Computed values

Task: estimate the DFT-PBEsol result for HfZr3Ni2Ge2Si2 [Cm, No. 8] (under an applied pressure of 10 GPa).
Answer: DOS near E_F (about ±0.2 eV) 0.554 states/eV per atom

Q: What does GFN1-xTB (tight binding) give for InAl5As4P2 [P3m1, No. 156] (under an applied pressure of 2 GPa)?
A: The cell volume per atom is 21.6 Å^3/atom.

Task: estimate the optB86b-vdW+U result for Mn2Cl2BrI [Cm] (spins parallel).
Answer: net magnetization 1.67 μB/atom

Task: estimate the DFT (r2SCAN) result for Ca2LaSbO6 [P21/c, No. 14].
Answer: cell volume per atom 14.0 Å^3/atom

Task: estimate the rVV10 result for C18H14N2O2S2 [P21/c, No. 14].
Answer: cell volume per atom 9.8 Å^3/atom
When C18H14N2O2S2 (P21/c) is measured, the volume is 10.31 Å³/atom (296 K, diffraction).

Q: What does DFT (LDA) give for Ba2CoB2O6 [R-3m, No. 166] ((0001) biaxial strain, ε_∥ = +3.6%, ε_⊥ = 0)?
A: The calculated E_g is 0.00 eV.

Q: What does HSE06+D3 give for C3H9ClSi [P21/m] (at 4 GPa)?
A: The calculated E_g is 7.62 eV.

Q: What does DFT (r2SCAN) give for K2H4FeS2O10 [P-1, No. 2]?
A: The largest atomic spin magnetic moment is 3.674 Bohr magnetons.

Q: What does DFT (r2SCAN) give for ZnN6 [C2, No. 5] (-2% (001) biaxial strain)?
A: The cell volume per atom is 13.6 Å^3/atom.

Q: What does PET-MAD-S 1.6 (machine-learned potential) give for Mo16AgAu [C2/m] (-0.8% uniaxial strain along [100])?
A: The strain energy is 0.699 meV/atom and the longitudinal stress in uniaxial tension (+) or compression (−) is -1.690 GPa.

Task: estimate the hybrid DFT (HSE06) result for AgTi4 [R-3m] (remark: doubtful: it includes the strain energy of another functional's geometry).
Answer: ΔH_f 0.09 eV atom⁻¹

Task: estimate the hybrid DFT (HSE06) result for CrCdO6I [P-31c, No. 163] (FM).
Answer: largest atomic spin magnetic moment 2.841 Bohr magnetons

Task: estimate the hybrid DFT (HSE06) result for Y3ScO6 [R3, No. 146].
Answer: calculated E_g 6.21 eV

Task: estimate the MVS result for Hf6PtAl2 [P-62m, No. 189] (uniaxial strain ε = +1.6% along [1-100]).
Answer: DOS near E_F (about ±0.2 eV) 0.601 states/eV per atom

Task: estimate the DFT (r2SCAN) result for SnCu3O4 [Pc, No. 7].
Answer: net magnetization 0.14 μB/atom

Q: What does PET-OMAD-S (machine-learned potential) give for Mg2AsP7 [P1] (-3% uniaxial strain along [001])?
A: The strain energy is 5.871 meV/atom and the longitudinal stress in uniaxial tension (+) or compression (−) is -3.117 GPa.

Task: estimate the PET-OMat-S (machine-learned potential) result for Hg4Se2STe [I-42m, No. 121].
Answer: lowest zone-centre optic mode frequency (negative when imaginary) 19.13 cm⁻¹

Task: estimate the TM result for In3Ga2Sb5 [C2/m, No. 12].
Answer: DOS near E_F (about ±0.2 eV) 0.593 states/eV per atom

Q: What does DFT-PBEsol give for GaNi6Si [P4/mmm, No. 123]?
A: The net magnetization is 0.09 μB/atom.

Task: estimate the DFT (r2SCAN) result for HfZr2NiSi4 [Pm].
Answer: crystallographic density D_x 6.638 g cm⁻³, nearest-neighbor distance averaged over all atoms 2.482 Å, lattice parameter a 5.088 Å, b-axis lattice constant 3.746 Å, c-axis lattice parameter 7.078 Å and conventional unit cell angle β 99.44 deg

Q: What does MACE-MPA-0 (machine-learned potential) give for Ba2ScAuSe6 [Fm-3m, No. 225]?
A: The ΔH_f is -1.02 eV atom⁻¹.

Q: What does DFT (r2SCAN) give for Sr2In6Si [P-3m1, No. 164]?
A: The cell volume per atom is 27.2 Å^3/atom.

Task: estimate the DFT-PBEsol result for Co5Fe [Cmmm, No. 65] (at the lattice parameters of Cu5Fe).
Answer: DOS near E_F (about ±0.2 eV) 1.018 states/eV per atom, spin polarization around the Fermi energy -70.09 % and largest atomic spin magnetic moment 2.715 Bohr magnetons

Task: estimate the PET-OMat-S (machine-learned potential) result for ZrV2C [Cmcm].
Answer: K_0 192 GPa

Q: What does HSE06+D3(BJ) give for ErOF [R-3m]?
A: The largest atomic spin magnetic moment is 2.956 Bohr magnetons.

Q: What does PET-OMat-S (machine-learned potential) give for Mo3Nb [Cmcm, No. 63]?
A: The K_0 is 231 GPa.

Task: estimate the r2SCAN-L result for MgHg3Se3Te [Amm2, No. 38].
Answer: cell volume per atom 30.7 Å^3/atom

Q: What does rev-vdW-DF2 give for HfZrSnS3Se3 [Cm, No. 8]?
A: The ΔH_f is -1.13 eV atom⁻¹.

Q: What does DFT (r2SCAN) give for MgYNO [Pca21, No. 29]?
A: The crystallographic density D_x is 4.597 g cm⁻³, the nearest-neighbor distance averaged over all atoms is 2.092 Å, the lattice parameter a is 4.915 Å, the b-axis lattice constant is 8.699 Å, the c-axis lattice parameter is 4.840 Å and the mean distance between the yttrium site and the 5 closest atoms is 2.388 Å.

Q: What does PET-OMat-S (machine-learned potential) give for ZnAl2SnN4 [Cm, No. 8]?
A: The v_t (polycrystal) is 4.175 km s⁻¹ and the Debye characteristic temperature from elastic data is 601.2 K.

Q: What does hybrid DFT (HSE06) give for CrAs2 [Pnn2, No. 34]?
A: The net magnetization is 0.00 μB/atom.

Q: What does LAK give for Zr3Ir [Pm-3n, No. 223]?
A: The cell volume per atom is 20.6 Å^3/atom.
When Zr3Ir (I-42m) is measured, the volume is 20.59 Å³/atom (diffraction).